DFT results

Calculations on Ru2Co2Ni [R3m, no. 160] with SevenNet-l3i5 (machine-learned potential) (remark: without LO-TO splitting) yield a highest optical phonon frequency at Γ of 293 cm⁻¹. With PBE, we obtain for Hg5S2Se3 [I-4m2] (remark: without LO-TO splitting) a highest optical phonon frequency at Γ of 226 cm⁻¹. With GFN1-xTB (tight binding), we obtain for In2Ga3P4As [Imm2, no. 44] (remark: without LO-TO splitting) a highest optical phonon frequency at Γ of 372 cm⁻¹. With MACE-MPA-0 (machine-learned potential), we obtain for RuPtNi2Ge4 [Pm, no. 6] (remark: without LO-TO splitting) a highest optical phonon frequency at Γ of 261 cm⁻¹. With r2SCAN, we obtain for β-Ti3Au [Pm-3n, no. 223] ((001)-plane biaxial strain: +1.6%) (remark: without LO-TO splitting) a highest optical phonon frequency at Γ of 312 cm⁻¹. In experiments on unstrained CuInO2 (3-layer polytype, R-3m), the highest zone-centre phonon is 678 cm⁻¹ (powder, Raman). Calculations on delafossite CuInO2 [R-3m] (-1% biaxial strain in the (10-10) plane) with PET-OMat-S (machine-learned potential) (remark: without LO-TO splitting) yield a highest optical phonon frequency at Γ of 645 cm⁻¹. With MACE-MPA-0 (machine-learned potential), we obtain for Ag3Zn3Ga2 [Amm2, no. 38] (remark: without LO-TO splitting) a highest optical phonon frequency at Γ of 161 cm⁻¹. With SevenNet-l3i5 (machine-learned potential), we obtain for CaPd2As2 [I4/mmm, no. 139] (+3% equibiaxial strain in (001), other strain components zero) (remark: without LO-TO splitting) a highest optical phonon frequency at Γ of 206 cm⁻¹. With AM05, we obtain for CsCl-type CoGa (ε_[110] = -3.6%, uniaxial) (remark: without LO-TO splitting) a highest optical phonon frequency at Γ of 261 cm⁻¹. Calculations on InGaSSe [P3m1] (+3.6% biaxial strain in the (0001) plane) with PBE+D3(BJ) (remark: without LO-TO splitting) yield a highest optical phonon frequency at Γ of 279 cm⁻¹. Calculations on HfTiS4 [P-3m1] (-1.2% uniaxial strain along [0001]) with PBE+D3(BJ) (remark: without LO-TO splitting) yield a highest optical phonon frequency at Γ of 360 cm⁻¹. Calculations on Cu2MnHfS4 [I-42m, no. 121] with MACE-MPA-0 (machine-learned potential) (remark: not the ground state; without LO-TO splitting) yield a highest optical phonon frequency at Γ of 358 cm⁻¹. Calculations on MoIrSe2Te2 [P2/m, no. 10] with MACE-MPA-0 (machine-learned potential) (remark: without LO-TO splitting) yield a highest optical phonon frequency at Γ of 195 cm⁻¹. Calculations on LiBeAs [P4/nmm, no. 129] (ε_[100] = +2%, uniaxial) with PET-OMat-S (machine-learned potential) (remark: without LO-TO splitting) yield a highest optical phonon frequency at Γ of 546 cm⁻¹. Calculations on SnCO4 [P321, no. 150] with MACE-MPA-0 (machine-learned potential) (remark: without LO-TO splitting) yield a highest optical phonon frequency at Γ of 1136 cm⁻¹. Calculations on KSrFe4As4 [C2/m] with SevenNet-0 (machine-learned potential) (remark: without LO-TO splitting) yield a highest optical phonon frequency at Γ of 272 cm⁻¹. Calculations on Si2CGe [P3m1, no. 156] (uniaxially strained by -3.6% along [0001], zero transverse strain) with GFN1-xTB (tight binding) (remark: without LO-TO splitting) yield a highest optical phonon frequency at Γ of 715 cm⁻¹. Calculations on WMoS3Te [P21/m, no. 11] with rVV10 (remark: without LO-TO splitting) yield a highest optical phonon frequency at Γ of 408 cm⁻¹. Calculations on a two-dimensional crystal of Hf2TiS3Se3 (ε_biax = +1% in plane) with PET-OMat-S+D3(BJ) (machine-learned potential) (remark: without LO-TO splitting) yield a highest optical phonon frequency at Γ of 319 cm⁻¹. Calculations on half-Heusler YPdBi with r2SCAN (remark: without LO-TO splitting) yield a highest optical phonon frequency at Γ of 160 cm⁻¹. Calculations on Tl3NbS2Se2 [Fmm2, no. 42] with PET-MAD-S 1.6 (machine-learned potential) (remark: without LO-TO splitting) yield a highest optical phonon frequency at Γ of 420 cm⁻¹. Calculations on HfMoN2 [P-3m1, no. 164] with PBE (remark: without LO-TO splitting) yield a highest optical phonon frequency at Γ of 543 cm⁻¹. With PBE, we obtain for Li2NiH4 [I4/mmm, no. 139] (remark: without LO-TO splitting) a highest optical phonon frequency at Γ of 1865 cm⁻¹. With PBEsol, we obtain for LiInO2 [R-3m, no. 166] (ε_[0001] = +0.75%, uniaxial) (remark: without LO-TO splitting) a highest optical phonon frequency at Γ of 483 cm⁻¹. Calculations on Li2Ag [P6/mmm] with PBEsol (remark: without LO-TO splitting) yield a highest optical phonon frequency at Γ of 408 cm⁻¹. Calculations on PbZrO3 [Amm2] with PBE (remark: without LO-TO splitting) yield a highest optical phonon frequency at Γ of 531 cm⁻¹. With PBEsol, we obtain for GaAlAs2 [Pmc21, no. 26] (remark: without LO-TO splitting) a highest optical phonon frequency at Γ of 359 cm⁻¹. With PET-OMat-S (machine-learned potential), we obtain for YSc2N3 [C2/m] (remark: without LO-TO splitting) a highest optical phonon frequency at Γ of 619 cm⁻¹. With r2SCAN, we obtain for Ba2ScTaO6 [P4/mmm, no. 123] (remark: without LO-TO splitting) a highest optical phonon frequency at Γ of 754 cm⁻¹. With PBE, we obtain for ScInN2 [P4/mmm, no. 123] (pressure: 3 GPa) (remark: without LO-TO splitting) a highest optical phonon frequency at Γ of 505 cm⁻¹. With Stillinger-Weber (force field), we obtain for HgZnSe2 [P3m1, no. 156] (ε_[0001] = +2%, uniaxial) (remark: without LO-TO splitting) a highest optical phonon frequency at Γ of 313 cm⁻¹. With SevenNet-0+D3(BJ) (machine-learned potential), we obtain for ZrTiN2Cl2 [Pmm2, no. 25] (remark: without LO-TO splitting) a highest optical phonon frequency at Γ of 590 cm⁻¹.